Calculated properties

ordered Mo0.5W0.5STe (P3m1), neutral vacant Te site (next to 3 Mo), 24-atom simulation cell by DFT (PBE) (remark: doubtful) -> net spin magnetization integrated over the cell 0.123 μ_B, largest on-site spin moment 0.048 μ_B
Nb2WCN2 (Amm2) by DFT (PBE) -> cell length a 2.868 angstrom, lattice constant b 8.862 angstrom, c-axis length 5.115 angstrom, calculated density 10.47 g/cc, nearest-neighbor distance averaged over all atoms 2.210 angstrom, minimum nearest-neighbour distance 2.187 angstrom
Li4PbSe2I2 (P4/mmm) by PET-OMat-S (machine-learned potential) -> elastic stiffness constant C44 8.08 GPa, Poisson's ratio from the Hill-averaged bulk and shear moduli 0.299
ordered GeTe0.5Se0.5 (Pmc2_1) by PBE0@PBE -> computed energy gap 1.4 eV
boron nitride (Fmm2), free-standing 2D crystal, number of layers: 5 by HSE06@PBE -> valence band maximum below the vacuum level 6.7 eV
ScBi2SbTe6 (Cm) by PET-MAD-S 1.6+D3(BJ) (machine-learned potential) -> bulk modulus 30 GPa
magnesium zinc telluride MgZn2Te3 (P3m1), (11-20) slab, 6.5 Å thick film by PET-MAD-S 1.6 (machine-learned potential) -> E_surf 0.4 J/m2
TiCoCuAl intermetallic (P4mm) by SevenNet-0 (machine-learned potential) -> Hill shear modulus 38.03 GPa, VRH Young's modulus 104.9 GPa, elastic stiffness constant C11 185.8 GPa, elastic stiffness constant C12 156.8 GPa, elastic stiffness constant C13 129.9 GPa, elastic stiffness constant C33 140.6 GPa
GST124 (R3m), free-standing 2D crystal, number of layers: 2 by vdW-DF2 (remark: doubtful) -> conduction band minimum below the vacuum level 4.2 eV
ordered Sn0.5Ge0.5Se (Pmc2_1), neutral vacant Ge site, 32-atom simulation cell by rVV10 -> mean outward relaxation of the nearest neighbours around the defect -0.010 angstrom, largest atomic shift in the host crystal 0.358 angstrom
lead tin selenide Pb2SnSe3 (I4/mmm), (100) slab, 8.6 Å thick film by MACE-MPA-0 (machine-learned potential) -> E_surf 0.2 J/m2
NaP2BiSe6 (P2_1) by DFT (PBE) -> average distance d_avg from Na to the 6 nearest atoms 3.207 angstrom
PtCuAl3 (P3m1), neutral N interstitial, 30-atom cell, from the pure elements by MACE-MPA-0 (machine-learned potential) -> energy of formation -0.4 eV
LaScNb2O8 (Cm) by DFT (PBEsol) -> formation energy per atom -3.1 eV atom⁻¹
W3Ge2Si4 (C2/m) by DFT-LDA -> formation energy per atom -0.3 eV atom⁻¹
palladium platinum telluride PdPtTe2 (Pm), Al atom occupying a Pt lattice site (site 2 of 3), 25% Al doping by DFT (PBE) -> cell length a 7.105 angstrom, lattice constant b 7.625 angstrom, c-axis length 7.394 angstrom, mean distance between the dopant and its 4 nearest neighbours 2.736 angstrom, relative change in mean atomic volume 1.054 %
Sb4Se3SI4 (Pm) by DFT-LDA (remark: doubtful: it includes the strain energy of another functional's geometry) -> energy relative to the composition-weighted average of SbSeI and SbSI in their Pnma forms 1.996 meV per atom
orthorhombic nickel germanide by DFT (PBE) -> cell length a 5.394 angstrom, lattice constant b 3.485 angstrom, c-axis length 5.841 angstrom, calculated density 7.944 g/cc, nearest-neighbor distance averaged over all atoms 2.353 angstrom, minimum nearest-neighbour distance 2.353 angstrom [expt.: a = 5.381, b = 3.428, c = 5.811 Å (on the paper's own axes)]
ordered SrCaSi0.5Ge0.5 (Pmn2_1) by DFT (PBEsol) -> atomic volume 30 A^3/atom
ordered MgS0.25Se0.75 (P-6m2), (11-20) slab, 8.9 Å thick film by r2SCAN meta-GGA -> valence band maximum below the vacuum level 5.7 eV
fluorite SrF2 (Fm-3m), (110) surface, 12.0 Å film by PET-MAD-S 1.6 (machine-learned potential) -> E_surf 0.7 J/m2 [expt.: SrF2 (fluorite, Fm-3m): surface energy = 0.42 J/m² (controlled cleavage)]
K2CaC2O6 (R-3m), Al atom occupying a C lattice site, 12.5% Al doping by AM05 (remark: doubtful: the moment doesn't fit the electron count, so bands are partly filled on this k-mesh) -> net spin magnetization integrated over the cell 0.609 μ_B, largest on-site spin moment 0.084 μ_B
3C-aluminum nitride, (110) slab, 13.8 Å thick film by DFT-LDA -> nearest-neighbor distance averaged over all atoms 1.847 angstrom, film thickness measured between the outermost atomic centers 12.24 angstrom, minimum nearest-neighbour distance 1.772 angstrom
tetragonal rutile vanadium dioxide, (100) slab, 4.5 Å thick film by DFT-LDA -> electronic DOS in a window of about ±0.2 eV centered on the Fermi energy 0.949 states/eV per atom
CaCu2Si2 (I4/mmm) by DFT (PBE) -> electronic DOS in a window of about ±0.4 eV centered on the Fermi energy 0.320 states/eV per atom
Ga3Al2AsSb4 (Imm2), (100) surface, 4.3 Å film by HSE06 hybrid DFT -> valence band maximum below the vacuum level 5.4 eV
YCu intermetallic, (110)-cut slab, ~7 Å thick, outermost Y replaced by Gd by DFT (PBE) -> total magnetic moment per atom 2.4 μB/atom
Ni2AsBi (P-6m2), (11-20) slab, 7.6 Å thick film by DFT-LDA (remark: doubtful: it includes the strain energy of another functional's geometry) -> E_surf 1.1 J/m2
ordered W0.125Mo0.875N (Pmm2) by WC (remark: doubtful: it includes the strain energy of another functional's geometry) -> formation energy per atom -0.6 eV atom⁻¹
Sn4Se5S3 (Cm) by PET-OMat-S+D3(BJ) (machine-learned potential) -> atomic volume 25 A^3/atom
magnesium tantalum niobium oxide MgTaNbO6 (P4_2nm), neutral Nb-on-Ta antisite defect, 36-atom supercell, elemental reference states by DFT-LDA (remark: doubtful: it includes the strain energy of another functional's geometry) -> energy of formation 0.6 eV
InAlP2 (P3m1) by HSE06@PBE -> computed energy gap 2.2 eV [expt.: Al0.5In0.5P (alloy, F-43m): smallest direct gap = 2.69 eV (film, 5 K)]